Simulation summary

MS2 predicts that a 2D sheet of MoTiSe₂Te₂ (remark: doubtful: it includes the strain energy of another functional's geometry) has a formation energy of -0.58 eV per atom. PBE0 gives delafossite CrAgO₂ a magnetic moment of 0.75 μB per atom. PET-OMat-S (machine-learned potential) gives Zn3SSeTe (space group P3m1) a shear modulus (Hill average) of 25.71 GPa, a Young's modulus (Hill average) of 66.34 GPa, an elastic constant C11 of 92.55 GPa, an elastic constant C12 of 33.87 GPa, an elastic constant C13 of 29.66 GPa and an elastic constant C33 of 102.8 GPa. DFT (PBE) predicts that Ga₁₆Cr₃Lu₄ (space group P4/mmm) has a magnetic moment of 0.35 μB per atom. DFT (LDA) gives SnPtS2Se2 (space group Pm) (remark: doubtful: it includes the strain energy of another functional's geometry) a formation energy of -0.44 eV per atom. DFT (PBEsol) gives Li₂Br₃ (space group R3̄c) (at 4 GPa) a lattice constant a of 6.540 Å, a lattice constant c of 16.06 Å, a density of 4.247 g/cm³, a mean distance to the nearest neighbour of 2.495 Å, a shortest distance from Br to its first shell of neighbours of 2.495 Å and a longest distance from Br to its first shell of neighbours of 2.621 Å. DFT (r2SCAN) gives CoPd3Cu2Sn6 (space group P-3m1) a volume of 19.0 Å³ per atom. DFT (r2SCAN) predicts that PtPb (space group P63/mmc) has a density of states within about 0.2 eV of the Fermi level of 0.471 states/eV per atom. DFT (PBEsol) gives AlNi₂Ti (space group Fm3̄m) an elastic constant C44 of 105.1 GPa, a Poisson's ratio (Hill average) of 0.324, a longitudinal speed of sound in a polycrystal of 6.530 km/s, a transverse speed of sound in a polycrystal of 3.332 km/s and an elastic Debye temperature of 480.6 K. Measurements on it find a Debye temperature of 411 K (Heusler). DFT (PBE) gives CuTa (space group Pm3̄m) (started as P4/mmm) a bulk modulus of 187 GPa. DFT (LDA) predicts that NbHfGe₂O₈ (space group I4̄m2) (remark: doubtful: it includes the strain energy of another functional's geometry) has a formation energy of -2.57 eV per atom. DFT (LDA) gives NbHf₅N₆ (space group P3̄m1) (+0.5% biaxial strain in the (0001) plane) a density of states within about 0.4 eV of the Fermi level of 0.306 states/eV per atom, an energy relative to the unstrained cell of 0.916 meV/atom and a mean in-plane stress, positive in tension of 2.439 GPa. DFT (r2SCAN) predicts that YSi2NbO8 (space group I-4m2) has a volume of 11.1 Å³ per atom. PBE+D3(BJ) predicts that 2H-WSe₂ (space group P6₃/mmc) (+1.5% biaxial strain in the (0001) plane) has a volume of 20.4 Å³ per atom. Measurements on unstrained WSe2 (P63/mmc) find a volume of 20.15 Å³/atom (diffraction). DFT (PBE) gives CrGa4 (space group C2/m) (+1% biaxial strain in the (001) plane) a density of states within about 0.4 eV of the Fermi level of 0.493 states/eV per atom, a largest spin moment on one atom of 2.492 μB, an energy relative to the unstrained cell of 0.989 meV/atom and a mean in-plane stress, positive in tension of 1.040 GPa. EAM (force field) gives Ni₃Pt₃Fe₂ (space group P4̄m2) a volume of 12.2 Å³ per atom. PET-OMat-S (machine-learned potential) gives CoFeBaAs₂ (space group I4̄m2) (+2% biaxial strain in the (001) plane) a volume of 20.4 Å³ per atom. revPBE predicts that ordered In₀.₇₅Ga₀.₂₅S (space group Cmmm) (on the lattice of In3GaSe4) has a density of states within about 0.2 eV of the Fermi level of 0.302 states/eV per atom. MACE-MPA-0+D3(BJ) (machine-learned potential) gives La2LuAlO6 (space group C2/m) (-1.6% uniaxial strain along [001]) a volume of 12.5 Å³ per atom. DFT (r2SCAN) predicts that antiperovskite GaFe₃C has a density of states within about 0.2 eV of the Fermi level of 0.866 states/eV per atom, a spin polarisation near the Fermi level of -58.11 % and a largest spin moment on one atom of 2.174 μB. HSE06@PBE predicts that NbTaAg₂O₆ (space group R3) has a computed band gap of 3.64 eV. PBE+D3(BJ) predicts that ReMo₃S₅Se₃ (space group Pm) (+1% uniaxial strain along [010]) has a longest distance from Re to its first shell of neighbours of 2.505 Å and a mean transverse strain of -0.231 %. rVV10 predicts that SbGe₂BiSe₅ (space group P3m1) has a density of states within about 0.2 eV of the Fermi level of 0.117 states/eV per atom. MACE-MPA-0 (machine-learned potential) predicts that ZrC (space group Fm3̄m) (on the lattice of NbC) has a shear modulus (Hill average) of 208.5 GPa, a Young's modulus (Hill average) of 532.1 GPa, an elastic constant C11 of 775.2 GPa, an elastic constant C12 of 206.5 GPa, an elastic constant C44 of 169.1 GPa and a Poisson's ratio (Hill average) of 0.276. As measured, unstrained ZrC (B1, Fm-3m) has a Young's modulus of 400 GPa. As measured, unstrained ZrC (cubic, Fm-3m) has a shear modulus of 170 GPa (293 K, polycrystal average from single-crystal data). As measured, unstrained ZrC (face-centred cubic, Fm-3m) has a Poisson's ratio of 0.2.